Li6PO5Br (F-43m): calculated and measured properties

Lattice constant a: calculated: HSE06 hybrid DFT 8.275 Å; r2SCAN meta-GGA 8.272 Å; DFT (PBEsol) 8.272 Å | experiment: 8.297 Å (X-ray diffraction)